When Al2LaO6Sc in P4/mmm, #123 is calculated with GGA-PBEsol, the hole effective mass (harmonic mean over directions) is 0.828 mₑ.
We ran SevenNet-l3i5 (machine-learned potential) on B4InN5 in I-4, #82 and found that its heat of formation is -0.6 eV/atom.
We ran LDA on PbSb2SrZn in Cmc21, #36 (remark: doubtful: it includes the strain energy of another functional's geometry) and found that its heat of formation is -0.4 eV/atom.
We ran MACE-MPA-0 (machine-learned potential) on Hf3SeTe5 in P3m1, #156 (remark: doubtful: it includes the strain energy of another functional's geometry) and found that its heat of formation is -0.9 eV/atom.
When Al4HgP4Te in R3m, #160 is calculated with SCAN (remark: doubtful: the gap is so narrow that the bands may be crossed or inverted), the calculated E_gap is 0.1 eV.
When Br6Li2Sn in P-31m, #162 is calculated with vdW-DF, the softest optical mode frequency at q = 0 (negative if unstable) is 53.35 1/cm.
When CeS2 (cerium disulfide) in P4/nmm, #129 is calculated with HSE06, the DOS within ~0.4 eV of E_F is 0.345 states/eV per atom.
We ran PBEsol+D3 on CsZnInCl6 in P312 and found that its polycrystalline shear modulus in the Voigt-Reuss-Hill approximation is 6.46 GPa, its modulus of elasticity (Hill average) is 17.50 GPa, its elastic stiffness c11 is 36.92 GPa, its elastic stiffness c12 is 17.90 GPa and its elastic stiffness c13 is 15.76 GPa.
We ran HSE06 on Na4TeO5 in I4 (-0.5% biaxial strain in the (110) plane) and found that its volume per atom is 13 Å^3/atom. When unstrained Na4TeO5 (P-1) is measured, the volume is 11.88 Å³/atom (diffraction).
When Li4Sr4As3P in Pm (at 3 GPa) is calculated with HSE03, the calculated E_gap is 1.5 eV.
We ran SCAN+rVV10 on Ba2PbRuS6 in P4/mmm, #123 and found that its reflectivity R(λ = 589 nm) is 28.28 %, its refractive index at 589 nm is 1.823, its extinction coefficient at 589 nm is 1.482, its refractive index at 193 nm is 1.655 and its extinction coefficient at 193 nm is 1.534.
When wurtz-stannite AgCd2GaS4 (-3% (001) biaxial strain) is calculated with HSE06, the calculated E_gap is 2.2 eV. In experiments on unstrained AgCd2GaS4 (Pmn21), the band gap is 2.28 eV (single crystal, 297 K, optical absorption edge).
When C6H2Br2N2O in P212121 (at 2 GPa) is calculated with rVV10 (remark: without LO-TO splitting), the top zone-centre optical mode is 3147 1/cm.
We ran HSE06 on BiCa2CdP in Cmc21, #36 (remark: doubtful: it includes the strain energy of another functional's geometry) and found that its heat of formation is -0.8 eV/atom.
When BaInSn4 in Immm, #71 is calculated with SCAN+rVV10, the heat of formation is -0.4 eV/atom.
When CdAl2B6 in P6/mmm is calculated with SG4, the bulk modulus K is 186 GPa.
When S4Sn3Te4Ti in C2, #5 ((100)-plane biaxial strain: +1.5%, cell clamped out of plane) is calculated with r²SCAN, the DOS within ~0.4 eV of E_F is 0.356 states/eV per atom, the strain energy is 2.514 meV atom⁻¹ and the direction-averaged in-plane stress σ_ip (positive for tension) is 0.992 GPa.
When VTaMnGe in F-43m (on the lattice of VCrMnGe) is calculated with SOGGA, the magnetic moment is 0.0 μB/atom.
When MoRh in Cmmm, #65 (using the NbRh cell parameters) is calculated with SOGGA, the calculated E_gap is 0.0 eV. As measured, unstrained MoRh (phase not stated) has a band gap of 0 eV (a metal, no gap).
When CoGe2RuY in I-4m2, #119 is calculated with AM05, the volume per atom is 16 Å^3/atom.
When IS2 in C2/m, #12 is calculated with rev-vdW-DF2, the heat of formation is 0.0 eV/atom.
When CdSe2Zn in P3m1, #156 is calculated with r²SCAN, the volume per atom is 26 Å^3/atom.
We ran HSEsol on Ca3Po4Sr in Pm-3m, #221 ((110)-plane biaxial strain: +1.5%, cell clamped out of plane) and found that its onset energy of strong light absorption (abs. coeff. 10/μm) is 3.009 eV, its reflectivity R(λ = 589 nm) is 23.00 %, its refractive index at 589 nm is 2.843, its extinction coefficient at 589 nm is 0.001, its refractive index at 193 nm is 1.519 and its extinction coefficient at 193 nm is 2.452.
When C14H8Fe2N6O4S4 in P-1, #2 (at a pressure of 4 GPa) is calculated with HSE06+D3, the magnetic moment is 0.1 μB/atom.